NiCu2Zn in Fm-3m by HISS => average volume per atom 11.8 Å³/atom [experiment: NiCu2Zn (P4/mmm): volume 12.01 Å³/atom (diffraction)]
V2Co3Ni in Cmmm by r2SCAN meta-GGA => near-Fermi-level density of states (DOS, window half-width ≈ 0.2 eV) 1.129 states/eV per atom
YAgZnAl2 in I4mm by HSE06 hybrid DFT => C33 112.2 GPa, C44 50.56 GPa, ν_VRH 0.308, vL (polycrystal) 4.981 km/s, transverse sound velocity vt of the polycrystalline aggregate 2.622 km/s, θD^el 325.4 K
PbHOBr in P6_3mc by SevenNet-l3i5 (machine-learned potential) => enthalpy of formation -1.07 eV atom⁻¹
Cs2SrZn2Se3S in Cm by HSE06 hybrid DFT => theoretical min. direct gap 2.773 eV
Sc3Ni2Cd in P4/mmm by HSE06 hybrid DFT => bulk modulus K 89 GPa
chalcostibite CuSbS2 in Pnma, -2.4% uniaxial strain along [010], other dimensions held by GGA-PBEsol => lowest zone-centre optic mode frequency (negative when imaginary) 30.76 cm-1
Cr2MoVN4 in P3m1, under biaxial strain of +0.8% in the (0001) plane by HSE06 hybrid DFT => theoretical band gap 0.00 eV
wolframite-type MgWO4 in P2/c, under biaxial strain of -0.8% in the (001) plane by r2SCAN meta-GGA => a-axis lattice constant 4.647 Å, unit-cell edge length b 5.641 Å, c 4.949 Å, theoretical density 6.966 g cm⁻³, average nearest-neighbor distance 1.869 Å, shortest Mg nearest-neighbour distance 2.043 Å [experiment: MgWO4 (wolframite, P2/c): a = 4.689, b = 5.675, c = 4.928 Å (powder x-ray diffraction, on the paper's own axes); unstrained MgWO4 (P2/c): density 6.89 g/cm³]
TaNb3V4Al4 in Pmm2, under biaxial strain of +1% in the (001) plane by PET-MAD-S 1.6 (machine-learned potential) => ΔE vs. the undeformed cell 1.922 meV atom⁻¹, average in-plane normal stress (+ tensile, − compressive) 1.931 GPa
RbAgSnCl6 in P312 by GGA-PBEsol => bulk modulus K 14 GPa
CsAuMgTe2 in Cmme, under biaxial strain of +3% in the (010) plane, other dimensions fixed by HSE06 hybrid DFT (remark: without LO-TO splitting) => highest optical phonon frequency at Γ 271 cm-1